First-principles data

compound; symmetry; system; theory; remark; result; measured
MoCoCdAl9 intermetallic; No. 187; -; PET-OMat-S (machine-learned potential); -; V/N 17 Å³ per atom; -
monoclinic Nb6C5; C2/m; +2.4% biaxial strain in the (001) plane; DFT (PBEsol); -; V/N 12 Å³ per atom; unstrained Nb6C5 (C2/m): volume = 12.00 Å³/atom (diffraction)
Ga4PAs3; No. 38; +1.5% biaxial strain in the (001) plane; r2SCAN meta-GGA; -; lowest optical phonon frequency at Γ (imaginary shown as negative) 67.38 cm^-1; -
Ni3PdGe2Si2; No. 6; -; PET-OMat-S (machine-learned potential); -; "Hill-averaged shear modulus GH 52.42 GPa; VRH Young's modulus 140.0 GPa; isotropic Poisson ratio (VRH) 0.335; longitudinal sound velocity vl (polycrystalline) 5.364 km/s; speed of sound (shear waves, polycrystal) 2.671 km/s; elastic Debye temperature θD 373.2 K"; -
CdS; P63mc; on the lattice of CdSe; revPBE+D3(BJ); -; "elastic tensor component C33 61.69 GPa; elastic tensor component C44 15.03 GPa; isotropic Poisson ratio (VRH) 0.266; longitudinal sound velocity vl (polycrystalline) 3.579 km/s; speed of sound (shear waves, polycrystal) 2.021 km/s; elastic Debye temperature θD 218.8 K"; "unstrained CdS (P63mc): longitudinal speed of sound = 4.25 km/s (single crystal, low temperature, resonant Brillouin scattering), transverse speed of sound = 1.8 km/s (300 K); unstrained CdS (hexagonal, P63mc): C33 = 94.1 GPa (single crystal, 298 K), C44 = 15.04 GPa (single crystal, constant electric field), Poisson's ratio = 0.38 (293 K, polycrystal average from single-crystal data), Debye temperature = 215 K"
lead nickel oxide PbNi2O3; No. 65; at 2 GPa; r2SCAN meta-GGA; -; net spin moment 0.2 μB/atom; -
Zn2SeTe; No. 160; -; DFT (PBEsol); -; lowest optical phonon frequency at Γ (imaginary shown as negative) 45.75 cm^-1; -
Al3In intermetallic; No. 139; -2% biaxial strain in the (001) plane; RPBE; doubtful: the k-mesh, or the interpolation on it, may be too coarse; V/N 20 Å³ per atom; -
La-123 (Cu3LaBa2O7); -; -; PBE+D3(BJ); doubtful; DOS near EF (about ±0.4 eV) 0.352 states/eV per atom; -
magnesium indium oxide MgIn2O4; No. 139; on the lattice of MgLa2O4; DFT (PBE); doubtful; DOS near EF (about ±0.2 eV) 0.066 states/eV per atom; -
manganese nickel nitride Mn3NiN; No. 221; -; DFT (PBEsol); -; V/N 10 Å³ per atom; volume = 11.74 Å³/atom (diffraction)
Pt7IrGe2Si6; No. 6; -; PET-OMat-S (machine-learned potential); -; V/N 16 Å³ per atom; -